Br1 C7 F4 N1 (space group #33) was studied in r2SCAN+D3(BJ)+SOC, where its hole effective mass mh* harmonically averaged over directions equals 3.444 m_0. LaZn4Ga2 (space group Cmmm) was studied in GGA-PBEsol, where its ΘD (elastic) equals 303.5 K. Bi1 In1 Se2 (space group #166) was studied in GGA-PBEsol, where its K0 equals 42 GPa. Fe1 O3 Ti1 (space group #167) was studied in PBEsol+DMFT (remark: not the ground state), where its maximum PM-phase persistent d-shell moment equals 3.781 μ_B and its maximum equal-time d-shell moment equals 3.820 μ_B. Within GGA-PBEsol, Ni1 Sn2 U2 Zn1 (space group #187) (under biaxial strain of +2% in the (0001) plane) is found to have a D(E) averaged from about 0.2 eV below to about 0.2 eV above EF of 1.315 states/eV per atom, a spin polarisation near the Fermi level of 28.09 %, an E_strained − E_unstrained of 6.238 meV per atom and an average of the two in-plane principal stresses (tension taken as positive) of 3.113 GPa. Within HSE, Ba1 Ga4 O7 (space group #31) (under biaxial strain of +0.5% in the (001) plane) is found to have a longest center-to-vertex distance in the O coordination polyhedron of 1.894 angstrom. Within GGA-PBEsol, Ga6 Mo1 Nb1 (space group #123) (at the lattice parameters of NbMoAl6) is found to have a D(E) averaged from about 0.2 eV below to about 0.2 eV above EF of 0.367 states/eV per atom, a spin polarisation near the Fermi level of 39.68 %, an arithmetic mean of the Voigt and Reuss shear moduli of 70.84 GPa, an isotropic Young's modulus in the Voigt–Reuss–Hill (VRH) scheme of 181.0 GPa, a C11 of 192.7 GPa and a C12 of 134.5 GPa. V3MoC4 (space group I4/mmm) was studied in RPA@r2SCAN, where its formation energy equals -0.3 eV atom⁻¹. MnCoLi2 (space group P4/mmm) was studied in r²SCAN (remark: doubtful), where its volume per atom equals 14 Å³/atom. wurtzite indium(III) antimonide was studied in LDA (remark: without LO-TO splitting), where its highest optical phonon frequency at Γ equals 185 1/cm. In experiments on InSb (F-43m), the highest zone-centre phonon is 179.5 cm⁻¹ (300 K, THz-TDS and far-FTIR reflectivity). Within HSE, BaSrCu2Se2F2 (space group P4mm) is found to have a theoretical band-gap energy of 2.7 eV. Within optB88-vdW, CsGeO6Cl (space group P312) (+0.8% uniaxial strain along [11-20]) (remark: doubtful) is found to have a hole effective mass mh* harmonically averaged over directions of 5.715 m_0.